{"compound": "Ba2SrAu6(10-10) surface", "space_group": "P6/mmm, #191", "system": "7.1 Å thick", "method": "r²SCAN+SOC", "E_vac − EF [eV]": 3.12}
{"compound": "calcium manganese pyrophosphate (CaMnP2O7)", "space_group": "P-1, #2", "method": "PBEsol", "calculated widest DOS gap near the Fermi level EF [eV]": 2.376, "calculated energy gap between occupied and unoccupied states [eV]": 2.376}
{"compound": "Cu3AgIn4Te8", "space_group": "Cm", "method": "HSE06", "remark": "doubtful: it includes the strain energy of another functional's geometry", "formation enthalpy [eV atom⁻¹]": -0.37}
{"compound": "Au6Ag", "space_group": "P4/mmm", "system": "Ni substituting for Au (12-fold site), 1 in 24", "method": "r²SCAN+SOC", "N(E) within ~0.4 eV of EF [states/eV per atom]": 0.365}
{"compound": "La2Ru2Ir2AsP3", "space_group": "C2, #5", "method": "rVV10+SOC", "calculated band gap [eV]": 0.00}
{"compound": "V3CrPt12", "space_group": "Im-3m", "method": "r2SCAN", "N(E) within ~0.4 eV of EF [states/eV per atom]": 0.929, "spin polarization near the Fermi level [%]": 52.91, "shear modulus (VRH average) [GPa]": 114.9, "Hill-averaged Young's modulus [GPa]": 298.8, "Γ-point frequency of the computational cell's topmost phonon branch [cm-1]": 218.5, "largest single-site spin moment (m_max) [Bohr magnetons]": 3.446}
{"compound": "Hf4Ti4Ni3Pd", "space_group": "Pm", "method": "TASK", "N(E) within ~0.4 eV of EF [states/eV per atom]": 0.725}
{"compound": "K2S2O5", "space_group": "P2_1/m, #11", "system": "H-on-O substitution (H_{O}) (site 1 of 3), substitution level 1/20", "method": "r²SCAN+D3(BJ)", "remark": "doubtful: it includes the strain energy of another functional's geometry", "substitution energy E_sub [eV]": 3.70}
{"compound": "silver thioarsenate (Ag3AsS4)", "space_group": "I-42m, #121", "system": "(1 0 0) surface plane, 5.6 Å thick", "method": "LDA", "EA [eV]": 4.28}
{"compound": "HfMn5O6", "space_group": "P-6, #174", "method": "PET-OMat-S (machine-learned potential)", "remark": "not the ground state", "transverse sound velocity vt of the polycrystalline aggregate [km s⁻¹]": 2.292, "θD from the mean sound velocity [K]": 331.8}
{"compound": "Zr3Nb2N5", "space_group": "C2/m", "system": "(100) surface, 13.8 Å film", "method": "r²SCAN+SOC", "N(E) within ~0.2 eV of EF [states/eV per atom]": 0.401}
{"compound": "Sn2AsTe", "space_group": "R3m", "method": "PBEsol", "N(E) within ~0.4 eV of EF [states/eV per atom]": 0.402}
{"compound": "CaPtAs", "space_group": "P-6m2", "method": "LDA", "N(E) within ~0.2 eV of EF [states/eV per atom]": 0.458, "avg. Fermi velocity vF [10⁵ m/s]": 6.023}
{"compound": "Ba6CaMg", "system": "(100)-oriented slab, approximately 10 Å in thickness, {110}-oriented in the parent tetragonal frame, yttrium in place of the outermost calcium", "method": "PBEsol", "calculated band gap [eV]": 0.00}
{"compound": "Hf5Ga(0 1 0) surface", "space_group": "Cmmm, #65", "system": "19.6 Å thick", "method": "PBEsol", "N(E) within ~0.2 eV of EF [states/eV per atom]": 1.290}
{"compound": "CsNa2P", "space_group": "Pmmn, #59", "system": "neutral native Na interstitial (Na_{i}), 32-atom supercell", "method": "r2SCAN", "largest displacement of a host atom [angstrom]": 0.677}
{"compound": "V3C2", "space_group": "R-3c, #167", "system": "neutral missing C atom (Va_{C}), in the vanadium-rich limit, using a cell of 40 atoms", "method": "LDA", "remark": "doubtful: it includes the strain energy of another functional's geometry", "formation energy [eV]": 0.26}
{"compound": "HfTiGe", "space_group": "P31m, #157", "system": "neutral missing Ge atom (v_{Ge}) (next to 6 Hf and 3 Ti), 27-atom supercell", "method": "SCAN+rVV10", "N(E) within ~0.4 eV of EF [states/eV per atom]": 0.694}
{"compound": "iron orthoniobate (FeNbO4)", "space_group": "C2/m, #12", "system": "N-on-O substitution (N_{O}) (site 2 of 4), substitution level 1/24", "method": "HSE06", "remark": "not the ground state", "calculated widest DOS gap near the Fermi level EF [eV]": 2.321, "calculated energy gap between occupied and unoccupied states [eV]": 2.321, "total spin magnetic moment of the cell [Bohr magnetons]": 29, "largest single-site spin moment (m_max) [Bohr magnetons]": 4.138, "measured": "undoped FeNbO4 (alloy, Pbcn): band gap = 2.08 eV (photoelectrochemical spectral response)"}
{"compound": "NbWS2Te2", "system": "neutral S-on-Te antisite (S_{Te}) (next to 2 Nb and 1 W) in a sheet, relative to the pure elements, supercell of 36 atoms", "method": "PET-OMat-S (machine-learned potential)", "formation energy [eV]": -0.95}
{"compound": "Nb2VAu2", "space_group": "I4/mmm, #139", "system": "Mo-on-vanadium substitution (Mo_{V}), substitution level 1/5", "method": "r2SCAN", "lattice parameter a [angstrom]": 3.317, "c-axis lattice parameter [angstrom]": 15.33, "mean distance between the dopant and its 14 nearest neighbours [angstrom]": 2.969, "volume change per atom [%]": 0.431}
{"compound": "Ti2NbSn", "space_group": "Fm-3m, #225", "method": "WC", "N(E) within ~0.4 eV of EF [states/eV per atom]": 0.794}
{"compound": "La2MoO6", "space_group": "I4_1/acd, #142", "system": "Ru-on-Mo substitution (Ru_{Mo}), substitution level 1/4", "method": "PBEsol", "substitution energy E_sub [eV]": 5.61}
{"compound": "Sc2SbTe(11-20) surface", "space_group": "R3m, #160", "system": "6.0 Å thick", "method": "PBEsol", "surface formation energy [J/m²]": 0.95}